According to PET-OMat-S (machine-learned potential), MgCd4SSe4 (space group R3m) (remark: without LO-TO splitting) has a highest Γ-point phonon frequency of 293 1/cm.
At the DFT-r2SCAN level, PbTa2O6 (space group P-31m) shows an average volume per atom of 14.6 Å^3/atom.
At the PBE0@PBE level, BeO (space group P42/mnm) (-0.5% biaxial strain in the (001) plane) shows a calculated bandgap energy of 9.84 eV. When unstrained BeO (P63mc) is measured, the band gap is 10.4 eV.
According to DFT-r2SCAN, 6H hexagonal perovskite Ba3SrTa2O9 (+2.4% biaxial strain in the (0001) plane) has a conduction-band effective mass of 1.10 m_0.
At the DFT-PBEsol level, Ta2VSiC4 (space group P3m1) shows an E_form of 0.05 eV per atom.
At the HSEsol+SOC level, Na5PO4Te (space group P4/nmm) shows a calculated minimum direct band gap of 3.472 eV and a directional harmonic mean hole mass ⟨1/mh*⟩⁻¹ of 1.260 m_0.
At the DFT-HSE06 level, Cu2CdSiS2Se2 (space group C2) shows an E_form of -0.59 eV per atom.
According to DFT (LDA), hexagonal BN (-2.4% uniaxial strain along [1-100]) has an energy relative to the unstrained structure of 14.03 meV/atom and a uniaxial normal stress (compression negative) of -21.40 GPa.
According to DFT-r2SCAN, VRuCo2 (space group P4/mmm) has a D(E) averaged from about 0.2 eV below to about 0.2 eV above EF of 0.900 states/eV per atom, an average Fermi velocity of 3.449 10⁵ m/s, a polycrystalline shear modulus in the Voigt-Reuss-Hill approximation of 148.1 GPa, a Young's modulus (Voigt–Reuss–Hill average) of 377.9 GPa, an elastic stiffness coefficient c11 of 396.8 GPa and an elastic stiffness coefficient c12 of 247.9 GPa.
According to DFT-PBEsol, La2PtAs2 (space group P63/mmc) has an average volume per atom of 24.6 Å^3/atom.
According to rigid-ion Morse (force field), Mg6TiO8 (space group Fm-3m) (+2% uniaxial strain along [001], other dimensions held) has an energy relative to the unstrained structure of 2.730 meV/atom and a uniaxial normal stress (compression negative) of 4.069 GPa.
At the MACE-MPA-0 (machine-learned potential) level, RhNiPt2Al4 (space group Imm2) (-1.6% uniaxial strain along [010]) (remark: doubtful: it relaxed to a cell whose proportions differ from the given one's by over 8%) shows an energy relative to the unstrained structure of 1.120 meV/atom and a uniaxial normal stress (compression negative) of -1.854 GPa.
At the PET-OMat-S (machine-learned potential) level, CaFe2C2 (space group I4/mmm) shows an E_form of -0.15 eV per atom.
According to DFT-PBEsol, Ta5VPt2 (space group P-4m2) (spins alternating (001) planes) has a length of lattice vector a of 5.108 angstrom, a c-axis lattice parameter of 5.031 angstrom, a ρ of 17.03 g/cc and an average distance from each atom to its closest neighbor of 2.607 angstrom.
At the rSCAN level, rock-salt ScSe (space group Fm-3m) (-3% biaxial strain in the (111) plane) shows a calculated bandgap energy of 0.00 eV.
At the DFT-HSE06 level, AuCu2GeTe4 (space group I-42m) (+1% biaxial strain in the (001) plane) shows a calculated bandgap energy of 0.00 eV.
According to DFT (LDA), Ti2AuAg (space group Pmma) has a D(E) averaged from about 0.2 eV below to about 0.2 eV above EF of 0.586 states/eV per atom.
According to DFT-HSE06, HfTa2Fe3 (space group P4/mmm) (remark: doubtful) has an average volume per atom of 15.8 Å^3/atom.
According to r2SCAN+D4, C17H15NO4 (space group P1) (at 4.5 GPa) has an average volume per atom of 7.8 Å^3/atom. Measurements on C17H15NO4 (P1) at ambient pressure find a volume of 10.02 Å³/atom (293 K, diffraction).
According to DFT-PBEsol, Ba3Ni2O6 (space group I4/mmm) has a D(E) averaged from about 0.4 eV below to about 0.4 eV above EF of 0.630 states/eV per atom, a spin polarization around the Fermi energy of -0.85 % and a maximum spin magnetic moment on a single atom of 0.553 Bohr magnetons.
At the DFT-PBEsol level, V2SnO6 (space group P-31m) (spins alternating (11-20) planes) shows a magnetic moment per atom of 0.00 μB per atom.
At the optPBE-vdW level, Ba2Pd4AuBi3 (space group P-4m2) shows an average volume per atom of 26.4 Å^3/atom.
At the DFT-PBEsol level, VZrCN (space group R3m) (+0.5% uniaxial strain along [0001]) shows an average volume per atom of 10.4 Å^3/atom.
According to WC, HfV2C2 (space group Immm) has a calculated bandgap energy of 0.00 eV.